DFT results

compound  symmetry  case  method  remark  result  experiment
AsBrHg2  P3m1  -  MACE-MPA-0 (machine-learned potential)  -  atomic volume 33.3 Å³/atom  -
Ba3Cr2SnO9  P63mc  -  PBE+U  -  unit cell dimension a 5.803 angstrom; lattice parameter c 14.21 angstrom  -
Fe2Pd  Immm  -  PET-OMat-S (machine-learned potential)  doubtful: it relaxed to a cell whose proportions differ from the given one's by over 8%; without LO-TO splitting  highest phonon wavenumber at q = 0 (without LO–TO splitting) 257 cm^-1  -
Cd5Mg3Te8  Amm2  Amm2-type order, 38% pairs of dissimilar atoms  GLLB-SC  -  calculated bandgap energy 2.13 eV  -
HfS4Sn  Cmmm  -0.75% (001) biaxial strain  PBEsol  -  unit cell dimension a 8.388 angstrom; lattice parameter b 8.525 angstrom; lattice parameter c 3.742 angstrom; crystal density 5.280 g/cm3; mean nearest-neighbour distance 2.498 angstrom; shortest S–X distance (X in the first shell) 2.491 angstrom  -
Br4Cs3La3Si2  Cc  -  PET-OMat-S+D3(BJ) (machine-learned potential)  -  formation energy from the elements -1.18 eV per atom  -
SiSn  Fm-3m  -  PBE  -  formation energy from the elements 0.35 eV per atom  -
anti-Ruddlesden-Popper Ca4OSb2  I4/mmm  -  MACE-MPA-0+D3(BJ) (machine-learned potential)  -  formation energy from the elements -1.75 eV per atom  -
graphite (C)  P63/mmc  +3% biaxial strain in the (0001) plane, other dimensions held  rVV10  without LO-TO splitting  highest phonon wavenumber at q = 0 (without LO–TO splitting) 1358 cm^-1  unstrained C (graphite, P63/mmc): highest zone-centre phonon 1588 cm⁻¹ (E2u intralayer mode, IR active, infrared reflectance)
O6Pb2SnTi  P4/mmm  -  PBEsol  -  unit cell dimension a 4.010 angstrom; lattice parameter c 7.967 angstrom; crystal density 8.774 g/cm3; mean nearest-neighbour distance 2.131 angstrom  -
AlAs2InN4  P3m1  -  PET-OMAD-S (machine-learned potential)  without LO-TO splitting  highest phonon wavenumber at q = 0 (without LO–TO splitting) 685 cm^-1  -
AlTa  P4/mmm  -  PET-OMAD-S (machine-learned potential)  -  ΔE relative to the CuPt-type structure -140.4 meV atom⁻¹  -
MnP-type NiSi  -  +0.8% (001) biaxial strain  PBEsol  -  distance from Si to its farthest first-shell neighbor 2.681 angstrom; strain perpendicular to the (001) plane -0.819 %  -
monoclinic Ag2CO3  -  -2.4% [010] uniaxial strain  r2SCAN  -  unit cell dimension a 3.180 angstrom; lattice parameter b 9.426 angstrom; lattice parameter c 4.987 angstrom; crystal density 6.138 g/cm3; mean nearest-neighbour distance 1.596 angstrom; shortest O–X distance (X in the first shell) 1.286 angstrom  Ag2CO3 (P21/m): a = 4.852, b = 9.553, c = 3.255 Å (diffraction structure refinement, on the paper's own axes); unstrained Ag2CO3 (P21/m): density 6.077 g/cm³ (given as specific gravity)
CuAu-ordered InGaSb2  P-4m2  -  MACE-MPA-0+D3(BJ) (machine-learned potential)  -  polycrystalline shear wave velocity 1.917 km s⁻¹; Debye temperature (elastic) 202.0 K  -
K2WF4Cl2  P4/mmm  -  PBEsol  doubtful: it includes the strain energy of another functional's geometry  formation energy from the elements -1.77 eV per atom  -
Mo5W  C2/m  +3% (100) biaxial strain  MACE-MPA-0 (machine-learned potential)  -  strain energy 34.69 meV atom⁻¹; average in-plane stress (tensile positive) 11.16 GPa  -
NbP2Ta  Pmm2  -  PBEsol  -  formation energy from the elements -1.06 eV per atom  -
HfO4Si  Cmmm  +2.4% (001) biaxial strain  PET-MAD-S 1.6 (machine-learned potential)  without LO-TO splitting  highest phonon wavenumber at q = 0 (without LO–TO splitting) 826 cm^-1  unstrained HfO4Si (I41/amd): highest zone-centre phonon 1018 cm⁻¹ (Raman spectroscopy)
LiSrLaTi3O9  P3m1  -  PBEsol  -  direction-averaged hole mass m_h (harmonic mean) 1.402 mₑ  -
As3MoTaW  P3m1  with the lattice vectors of TaWMoP3  PBEsol  -  electronic density of states near the Fermi level (within about 0.2 eV) 0.432 states/eV per atom; direction-averaged Drude plasma frequency 4.625 eV; unscreened plasma energy in the basal plane 4.293 eV; intraband plasma frequency ω_p (E ∥ c) 5.228 eV; direction-averaged ρλ 12.70 10⁻¹⁶ Ω m²; ρλ figure of merit for basal-plane transport 13.78 10⁻¹⁶ Ω m²  -
NbO5V  Pmn2_1  -  PBE  -  formation energy from the elements -2.44 eV per atom  -
anatase TiO2  I41/amd  -2% biaxial strain in the (110) plane  RPBE  without LO-TO splitting  highest phonon wavenumber at q = 0 (without LO–TO splitting) 602 cm^-1  unstrained TiO2 (anatase, I41/amd): highest zone-centre phonon 639 cm⁻¹ (powder, Raman)
HIV  P6_3/mmc  pressurized to 8 GPa  PET-OMat-S (machine-learned potential)  -  atomic volume 20.1 Å³/atom  -